Formula & Symmetry & Case & Theory & Remark & Result & experimental value \\
\hline
NiAl & Pm-3m & (100) surface, outer planes as cut: Ni/Al/Ni/Al at depths of 0.0/1.4/2.9/4.3 Å & RPBE//rev-vdW-DF2 & not checked against measurements & E$_{vac}$ − E$_F$ 4.49 eV & NiAl (CsCl structure (B2), Pm-3m): work function 4.81 eV ((110) face, photoemission low-energy cutoff) \\
hydrogen in-diffusion at the Al-terminated (001) surface of θ-CuAl$_2$ & - & the most weakly bound atom of an adsorbed layer of 9.6 H atoms/nm² (7 per cell), with the others left on the surface, from its most stable site on the surface to that up to 2.15 Å deep, no tunneling & rev-vdW-DF2 + harmonic transition-state theory & not checked against measurements; the saddle leads to a state with another adatom moved & log10 of the rate coefficient in 1/s at 200 °C 6.2; log10 of the rate coefficient in 1/s at 300 °C 7.4; log10 of the rate coefficient in 1/s at 400 °C 8.2 & - \\
2H-WS2 (P63/mmc) with Br on 1.56% of the S sites (5.7×10²⁰ cm⁻³) & - & bulk layered crystal, periodic array of neutral dopants, at the undoped r2SCAN+rVV10 lattice, no spin-orbit coupling & LAK on r2SCAN+rVV10 geometries & not checked against measurements; its carriers are neither clearly free nor bound & energy of the conduction valley at 0.25 of the way from K to H relative to the band edge (undoped host) 0.163 eV & - \\
amorphous In-Ga-Zn oxide (In:Ga:Zn = 5:1:3) & - & O atom (bonded to 3 In and 1 Zn; to 2 In and 1 Zn without the defect; 2.75 Å from the defect) at an O vacancy holding one H (charge +1; as H on metal; the missing O was bonded to 3 In and 1 Zn; nearest metals Zn at 1.6 Å, In at 2.1 Å, In at 2.6 Å, Zn at 3.0 Å and In at 3.0 Å) & HSE06 on r2SCAN geometries & such values missed their lab check; a learned potential made the glass & electric quadrupole coupling constant C_Q of the O-17 nucleus -2.41 MHz & - \\